Calculated properties

Crystal, Symmetry, Case, Theory, Remark, Result, experimental value
Mn4O3S3, R32, -1.5% biaxial strain in the (0001) plane, HSEsol, -, magnetic moment per atom 0.00 μB per atom, -
CdS, P63mc, -, PBE+D3(BJ), -, theoretical bandgap 1.07 eV, "CdS (phase not stated): band gap 2.4 eV (direct, bulk)"
Ga2TeSe, P-6m2, under biaxial strain of -1% in the (0001) plane, HSE06@PBE, -, theoretical Eg (direct) 0.988 eV, "GaTe0.5Se0.5 (alloy, monoclinic, C2/m): band gap 1.8 eV (nanostructure, photoluminescence)"
delafossite ScCuO2, R-3m, -, r²SCAN+D3(BJ), doubtful, harmonic mean of the directional hole effective masses 0.952 m_e, -
TiSe2, P42/nmc, at 8 GPa, DFT-LDA, without LO-TO splitting, top zone-centre optical mode 277 cm⁻¹, -
chalcopyrite NaPN2, I-42d, under biaxial strain of -2.4% in the (001) plane, DFT (PBEsol), without LO-TO splitting, top zone-centre optical mode 1107 cm⁻¹, -
WO3, Pm-3m, -, HSE06@PBE, -, theoretical Eg (direct) 3.225 eV, "WO3 (P21/c): smallest direct gap 3.5 eV (direct optical gap, photoelectrochemical)"
GeF2, P212121, "uniaxial [001] strain of +4.5%, laterally clamped", rev-vdW-DF2, -, average distance from each atom to its closest neighbor 1.900 Å; shortest bond length from F to its first coordination sphere 1.891 Å; maximum distance from F to its first-shell neighbors 1.918 Å, -
Zr2HgN2, P4mm, -, DFT (PBE), -, mean atomic volume 19.9 A^3/atom, -
KLaHf2O6, Fm-3m, -, PBEsol+U, -, theoretical bandgap 2.59 eV, -
TiSn2S3Se3, -, "sheet, -0.5% uniaxial strain along a shortest lattice vector", HSE06 hybrid DFT, -, theoretical bandgap 0.84 eV, -
rock-salt SrTe, Fm-3m, +1.6% biaxial strain in the (001) plane, DFT (PBEsol), -, mass density 4.819 g/cm3; average distance from each atom to its closest neighbor 3.291 Å; shortest bond length from Te to its first coordination sphere 3.291 Å; maximum distance from Te to its first-shell neighbors 3.357 Å; out-of-plane strain ε⊥ for the (001) orientation -0.392 %, "unstrained SrTe (rock-salt, Fm-3m): density 4.83 g/cm³"
TiSi5C6, P3m1, -, rev-vdW-DF2, doubtful: it includes the strain energy of another functional's geometry, formation energy -0.23 eV per atom, -
Sc2MgSnO6, P-6m2, -, PBEsol0, -, theoretical bandgap 3.16 eV, -
Ti4CoNi3Si4, Pm, -, DFT (PBE), -, mean atomic volume 13.2 A^3/atom, -
Pt4GeHf, P-6m2, -, PET-MAD-S 1.6 (machine-learned potential), -, lowest zone-centre optic mode frequency (negative when imaginary) -34.39 cm⁻¹, -
brannerite-type CdV2O6, -, under biaxial strain of +1% in the (010) plane, DFT (PBEsol), -, theoretical Eg (direct) 2.286 eV, -
Ta2MoCo9, R-3m, -, EAM (force field), -, single-crystal elastic constant C44 54.23 GPa; isotropic Poisson ratio (VRH) 0.362; polycrystalline P-wave velocity 4.998 km/s; transverse wave speed cT in a polycrystalline solid 2.326 km/s; Debye temperature ΘD from the average sound velocity 338.6 K, -
NbWAl10, R-3, under uniaxial strain of -1% in the [0001] direction, r2SCAN meta-GGA, -, average strain perpendicular to the loading direction 0.214 %, -
CaMn2Sb2, P-3m1, 4 GPa, DFT (PBE), -, magnetic moment per atom 0.00 μB per atom, -
NbW2Mo2, Fmm2, under biaxial strain of -1.5% in the (001) plane, DFT (PBE), -, density of electronic states g(E) within roughly 0.2 eV on either side of the Fermi level 0.479 states/eV per atom; E_strain 10.17 meV per atom; average of the two in-plane principal stresses (tension taken as positive) -6.842 GPa, -
TlGaBi2, P4/mmm, under biaxial strain of +2% in the (001) plane, DFT (PBEsol), -, length of lattice vector a 4.806 Å; c-axis length 4.853 Å; mass density 10.25 g/cm3; average distance from each atom to its closest neighbor 3.398 Å; shortest bond length from Tl to its first coordination sphere 3.398 Å; maximum distance from Tl to its first-shell neighbors 3.415 Å, -
CdSnO2, P4mm, -, DFT-LDA, -, theoretical Eg (direct) 1.081 eV, -
MgCuZn2O4, Cm, -, DFT (PBEsol), -, magnetic moment per atom 0.12 μB per atom, -
NaGdSSe, R3m, under biaxial strain of +1.5% in the (0001) plane, DFT (PBEsol), -, out-of-plane strain ε⊥ for the (0001) orientation -1.206 %, -
GaAl5PAs5, P3m1, -1.5% biaxial strain in the (0001) plane, GFN1-xTB (tight binding), -, E_strain 3.938 meV per atom; average of the two in-plane principal stresses (tension taken as positive) -2.240 GPa, -
In2GaAlP4, P3m1, -, DFT (PBE), -, formation energy -0.34 eV per atom, -
WTe2, -, "sheet, +1.6% biaxial strain in its plane", DFT (PBE), -, density of electronic states g(E) within roughly 0.2 eV on either side of the Fermi level 0.149 states/eV per atom, -
Li4Tl3GaSe8, R3m, -, PET-OMAD-S (machine-learned potential), -, single-crystal elastic constant C44 7.62 GPa, -
FeNi2O4, Fd-3m, -0.8% biaxial strain in the (001) plane, DFT (PBEsol), doubtful, density of electronic states g(E) within roughly 0.4 eV on either side of the Fermi level 0.811 states/eV per atom, -
LiCaAlF6 (LiCAF), -, -, HSE06 hybrid DFT, -, theoretical Eg (direct) 9.945 eV, band gap 12.65 eV (Li2ZrF6 type)
NiAs-type CrTe, P63/mmc, under uniaxial strain of +2% in the [11-20] direction, WC, -, theoretical bandgap 0.00 eV, "unstrained CrTe (B8_1 (NiAs type), P63/mmc): band gap 0 eV (metallic, no gap)"